DFT results

Q: What does PBE give for MgCd2Se3 (No. 156) (P3m1 configuration, 33% heteroatomic pairs)?
A: The V/N is 28.8 Å^3/atom.

Task: estimate the EAM (force field) result for Fe2CoNi (No. 44).
Answer: V/N 11.3 Å^3/atom

Task: estimate the PET-MAD-S 1.6 (machine-learned potential) result for In2Ga3N2As3 (No. 44) (+0.5% uniaxial strain parallel to [100]).
Answer: V/N 19.5 Å^3/atom

Task: estimate the LDA result for In6N2As3Sb (No. 156) (-1% uniaxial strain parallel to [11-20]).
Answer: V/N 23.7 Å^3/atom

Task: estimate the rigid-ion Morse (force field) result for MgZn3O4 (R3m).
Answer: V/N 11.8 Å^3/atom

Q: What does PBEsol give for MoAs (No. 109) ((001) biaxial strain, ε = +1%)?
A: The V/N is 16.0 Å^3/atom.

Q: What does PBE+U give for AgFeS2O8 (No. 12)?
A: The V/N is 14.0 Å^3/atom.

Task: estimate the PBE+D3(BJ) result for Mo4Se5Te3 (P3m1) (+2.4% biaxial strain in the (0001) plane).
Answer: V/N 22.0 Å^3/atom

Task: estimate the PBE result for BiTaO4 (No. 36).
Answer: V/N 14.5 Å^3/atom
In the lab, BiTaO4 (Pnna) shows a volume of 13.72 Å³/atom (diffraction).

Q: What does r2SCAN give for BaSr2Ti3O9 (No. 65)?
A: The V/N is 12.2 Å^3/atom.

Q: What does WC give for Sc2HfO5 (Cmc21) (-1.2% uniaxial strain along [100])?
A: The V/N is 13.2 Å^3/atom.

Task: estimate the LDA result for PF4I (No. 129).
Answer: V/N 17.3 Å^3/atom

Task: estimate the PET-MAD-S 1.6 (machine-learned potential) result for CdTiPAs (R3m) (-1% biaxial strain in the (0001) plane).
Answer: V/N 24.6 Å^3/atom

Task: estimate the revPBE result for trigonal BaSi2 (No. 164) ((0001) biaxial strain, ε = -3%).
Answer: V/N 25.3 Å^3/atom
When unstrained BaSi2 (P-3m1) is measured, the volume is 25.20 Å³/atom (diffraction).

Q: What does PET-OMAD-S+D3(BJ) (machine-learned potential) give for LiAuI4 (No. 14) ((001) biaxial strain, ε = +0.5%)?
A: The V/N is 29.4 Å^3/atom.
Experimentally, unstrained LiAuI4 (P21/c) has a volume of 33.09 Å³/atom (diffraction).

Task: estimate the PBE result for NaBaSnBiO6 (F-43m).
Answer: V/N 14.7 Å^3/atom

Q: What does LDA give for L10 FePt (No. 123)?
A: The V/N is 13.0 Å^3/atom.
In experiments on it, the volume is 13.70 Å³/atom (diffraction).

Q: What does LDA give for CsCaI2Br (No. 47) ((001) biaxial strain, ε = -1%)?
A: The V/N is 36.8 Å^3/atom.

Task: estimate the PBEsol result for Ag3AuCu2Sn2 (No. 38) (P = 20 GPa).
Answer: V/N 14.9 Å^3/atom

Task: estimate the PBE result for InAlPSb (No. 156).
Answer: V/N 28.0 Å^3/atom

Q: What does MACE-MPA-0 (machine-learned potential) give for TaNbW2 (P2/m) (+2% biaxial strain in the (001) plane)?
A: The V/N is 17.3 Å^3/atom.

Task: estimate the GFN1-xTB (tight binding) result for GeSi3C3Sn (No. 25) (+3% uniaxial strain parallel to [100]).
Answer: V/N 13.9 Å^3/atom

Task: estimate the PBEsol result for CdZnS2 (No. 156) ((11-20) biaxial strain, ε = -1%).
Answer: V/N 21.7 Å^3/atom

Task: estimate the PBE+D3(BJ) result for Hf3PtS3Se5 (No. 156).
Answer: V/N 22.5 Å^3/atom

Task: estimate the SevenNet-l3i5+D3(BJ) (machine-learned potential) result for NaZnBO3 (C2/c).
Answer: V/N 10.2 Å^3/atom

Q: What does PET-OMat-S (machine-learned potential) give for PdAu6Cu2Sn3 (No. 164) (P = 6 GPa)?
A: The V/N is 17.3 Å^3/atom.

Task: estimate the PET-OMat-S (machine-learned potential) result for Pt3IrSi4 (No. 8) (-1% uniaxial strain parallel to [001]).
Answer: V/N 15.0 Å^3/atom

Q: What does PBEsol give for K2Sr3La2O7 (No. 71) (+1.2% uniaxial strain parallel to [100])?
A: The V/N is 18.2 Å^3/atom.

Task: estimate the PBE result for Sr2PbO4-type Cd2SnO4.
Answer: V/N 13.3 Å^3/atom
When it is measured, the volume is 12.51 Å³/atom (diffraction).

Task: estimate the LDA result for Ag4Cu3Al (No. 25).
Answer: V/N 14.2 Å^3/atom

Task: estimate the rev-vdW-DF2 result for TaSi2C3 (No. 156).
Answer: V/N 11.2 Å^3/atom

Q: What does r²SCAN+D3(BJ) give for GeSiC2 (No. 187)?
A: The V/N is 15.0 Å^3/atom.